hybrid DFT (HSE06) run on AuCuIn2Te4 (I-4, No. 82), substitutional Cd impurity at the In site (Cd_In) (site 1 of 2), 25% Cd finished: theoretical maximum gap around the Fermi energy = 0.560 eV, theoretical energy gap between occupied and unoccupied states = 0.000 eV
r2SCANh run on Cd3ZnO4 (Pmn21) finished: theoretical maximum gap around the Fermi energy = 1.037 eV, theoretical energy gap between occupied and unoccupied states = 1.037 eV; vs observed: Cd3ZnO4 (alloy, Fm-3m): optical gap = 2.8 eV
B1WC run on reidite (zirconium silicate) (I41/a, No. 88), substitutional Co impurity at the Si site (Co_Si), 1 in 4 finished: theoretical maximum gap around the Fermi energy = 1.987 eV, theoretical energy gap between occupied and unoccupied states = 1.755 eV, total spin magnetic moment of the cell = 4.999 μ_B, maximum local spin moment = 3.178 μ_B; vs observed: undoped ZrSiO4 (I41/amd): band gap = 7.1 eV (estimate from synchrotron-excited luminescence spectra)
DD-PBE0 run on NaCa2AgBr6 (R3, No. 146), substitutional In impurity at the Ca site (In_Ca) (site 1 of 2), 1 in 6 finished: theoretical maximum gap around the Fermi energy = 1.999 eV, theoretical energy gap between occupied and unoccupied states = 1.848 eV, total spin magnetic moment of the cell = 1 μ_B, maximum local spin moment = 0.427 μ_B
DD-r2SCANH run on ZrGe2Si3N8 (Imm2, No. 44), substitutional C impurity at the N site (C_N) (next to 1 Ge and 3 Si), 1 in 16 finished: theoretical maximum gap around the Fermi energy = 1.762 eV, theoretical energy gap between occupied and unoccupied states = 0.000 eV, total spin magnetic moment of the cell = 1 μ_B, maximum local spin moment = 0.332 μ_B
hybrid DFT (HSE06) run on cubic potassium tantalate, substitutional Ra impurity at the K site (Ra_K), 1 in 8 finished: theoretical maximum gap around the Fermi energy = 3.541 eV, theoretical energy gap between occupied and unoccupied states = 0.000 eV; vs observed: undoped KTaO3 (perovskite, Pm-3m): band gap = 3.5 eV
hybrid DFT (HSE06) run on CaYCuTe3 (Cmcm) finished: theoretical maximum gap around the Fermi energy = 1.187 eV, theoretical energy gap between occupied and unoccupied states = 1.187 eV
hybrid DFT (HSE06) run on InGa2Al5N8 (Pmm2, No. 25) finished: theoretical maximum gap around the Fermi energy = 3.250 eV, theoretical energy gap between occupied and unoccupied states = 3.250 eV
PBEsol0 run on BaAuSbTe3 (P21/m, No. 11), neutral native Ba interstitial (Ba_i), 24-atom cell finished: theoretical maximum gap around the Fermi energy = 0.552 eV, theoretical energy gap between occupied and unoccupied states = 0.552 eV
PBEsol+D3(BJ) run on Ag2CdSiS4 (Pmn21), Te substituting for S (site 1 of 3), 12.5% Te finished: theoretical maximum gap around the Fermi energy = 0.435 eV, theoretical energy gap between occupied and unoccupied states = 0.435 eV; vs observed: undoped Ag2CdSiS4 (Pmn21): band gap = 2.56 eV (powder, diffuse reflectance)
hybrid DFT (HSE06) run on hexagonal InGaO3, substitutional B impurity at the Ga site (B_Ga), 1 in 6 (remark: doubtful) finished: theoretical maximum gap around the Fermi energy = 2.681 eV; vs observed: undoped InGaO3 (β-Ga2O3 type, C2/m): band gap = 3.3 eV (approximate)
hybrid DFT (HSE06) run on Cu2HgO4 (I41/amd, No. 141), neutral Hg-on-Cu antisite (Hg_Cu), 28-atom cell finished: theoretical maximum gap around the Fermi energy = 1.233 eV, theoretical energy gap between occupied and unoccupied states = 1.233 eV, total spin magnetic moment of the cell = 1 μ_B, maximum local spin moment = 0.189 μ_B